Computed values

compound	space group	expt.	method	volume per atom [Å3/atom]
KAuF4	No. 9	KAuF4 (I4/mcm): volume = 17.01 Å³/atom (diffraction)	r2SCAN	20.6
Ti3Ni2Be7	No. 166	-	r2SCAN	10.7
CsAlI4	No. 180	-	PBE	70.3
SrLaF4	No. 123	-	r2SCAN	16.5
La3Os	No. 62	-	r2SCAN	31.4
CaPt(CN)2	Cmcm	-	PBEsol	16.8
Tl2MoCl6	No. 139	-	r2SCAN+U+rVV10	26.0
Li2BeH4	No. 227	Li2BeH4 (P21/c): volume = 8.76 Å³/atom (293 K, diffraction)	r2SCAN	18.3
Ni4Be4P	No. 194	-	r2SCAN	9.5
Si(CN)Br3	R3m	-	r2SCAN+D4	31.5
Mn2CoGa	No. 216	-	r2SCAN	12.7
CaYRh2O6	Amm2	-	r2SCAN	11.1
VCl2	P-31c	-	r2SCAN+rVV10	20.7
Fe2S3	No. 36	-	r2SCAN+rVV10	20.6
LiTiTe2	No. 164	-	r2SCAN+D4	23.5
Ag6Ni5O8	No. 10	-	r2SCAN	12.0